Simulation summary

Q: What does r2SCAN meta-GGA give for ZrNi4Sb [F-43m, #216]?
A: The volume is 13.6 Å³ per atom.

Task: estimate the r2SCAN+rVV10 result for LiBiNpS4 [Imma, #74].
Answer: volume 25.6 Å³ per atom

Task: estimate the r2SCAN meta-GGA result for YRhZn3 [P2_1/m, #11].
Answer: volume 16.9 Å³ per atom

Q: What does r2SCAN meta-GGA give for HfReSi2 [Pbam]?
A: The volume is 15.4 Å³ per atom.

Q: What does r2SCAN+rVV10 give for Ba2GeBi5 [I4mm, #107]?
A: The volume is 35.1 Å³ per atom.

Q: What does r2SCAN meta-GGA give for SrNiIn [Pnma]?
A: The volume is 23.2 Å³ per atom.

Task: estimate the r2SCAN+rVV10 result for La6SbP4 [Cmcm].
Answer: volume 29.9 Å³ per atom

Q: What does r2SCAN+rVV10 give for Li6ZnI8 [Fm-3m, #225]?
A: The volume is 27.8 Å³ per atom.

Task: estimate the r2SCAN meta-GGA result for Sc2Pd9Au [P4/mmm, #123].
Answer: volume 15.7 Å³ per atom

Q: What does r2SCAN+rVV10 give for C9H12BIO5 [P-1, #2]?
A: The volume is 9.8 Å³ per atom.

Task: estimate the r2SCAN meta-GGA result for Ca2Mg6Sn3 [P-62m].
Answer: volume 26.9 Å³ per atom

Task: estimate the r2SCAN meta-GGA result for MgZnGa2 [Cmcm].
Answer: volume 17.5 Å³ per atom

Task: estimate the r2SCAN meta-GGA result for TiPd2Al3 [P4/mmm, #123].
Answer: volume 14.9 Å³ per atom

Task: estimate the r2SCAN meta-GGA result for Na2Tl3RuO6 [C2/m, #12].
Answer: volume 14.4 Å³ per atom

When Mn(N2H5)Cl3·2H2O (P21/c) is measured, the volume is 11.33 Å³/atom (293 K, diffraction).
Q: What does r2SCAN+U+rVV10 give for Mn(N2H5)Cl3·2H2O [P2_1/c, #14]?
A: The volume is 10.9 Å³ per atom.

Task: estimate the r2SCAN+rVV10 result for Tb4OsCl4 [C2/c, #15].
Answer: volume 26.0 Å³ per atom

Q: What does r2SCAN meta-GGA give for Y2Sc2Ge2O [I4/mmm, #139]?
A: The volume is 19.8 Å³ per atom.

Q: What does r2SCAN meta-GGA give for Sc2Mg2AuHgZn2 [P-4m2, #115]?
A: The volume is 18.4 Å³ per atom.

Q: What does r2SCAN+rVV10 give for LaYBi [I4/mmm, #139]?
A: The volume is 30.5 Å³ per atom.

Task: estimate the r2SCAN+U result for Li2CeCmMo4O16 [P-4, #81].
Answer: volume 13.0 Å³ per atom

Task: estimate the r2SCAN meta-GGA result for ZnGaSn2 [R3m].
Answer: volume 23.5 Å³ per atom

Q: What does r2SCAN meta-GGA give for Co6NiPd [C2/m]?
A: The volume is 11.4 Å³ per atom.

Q: What does r2SCAN meta-GGA give for Mn2PtAu6 [C2/m, #12]?
A: The volume is 16.7 Å³ per atom.

Task: estimate the r2SCAN meta-GGA result for Ca2LaNi8Pt [R-3m].
Answer: volume 14.9 Å³ per atom

Task: estimate the r2SCAN meta-GGA result for BaPt2GeBi [P21/m].
Answer: volume 23.5 Å³ per atom

In the lab, C6H14Ge3N2O6 (P21212) shows a volume of 9.65 Å³/atom (295 K, diffraction).
Q: What does r2SCAN+rVV10 give for C6H14Ge3N2O6 [P21212]?
A: The volume is 9.2 Å³ per atom.

Q: What does r2SCAN meta-GGA give for Y2Zn3Ga [Pmm2, #25]?
A: The volume is 20.0 Å³ per atom.

Task: estimate the r2SCAN meta-GGA result for W3Mo3Al2 [R32, #155].
Answer: volume 15.2 Å³ per atom

Task: estimate the r2SCAN meta-GGA result for ZrTa2W [P4/mmm].
Answer: volume 18.6 Å³ per atom

Task: estimate the r2SCAN meta-GGA result for RbNa2AlH6 [R3].
Answer: volume 14.1 Å³ per atom

Q: What does r2SCAN meta-GGA give for CaZn2TeO6 [R3, #146]?
A: The volume is 11.8 Å³ per atom.

Q: What does r2SCAN meta-GGA give for ScHfCu2Al4 [Amm2, #38]?
A: The volume is 16.1 Å³ per atom.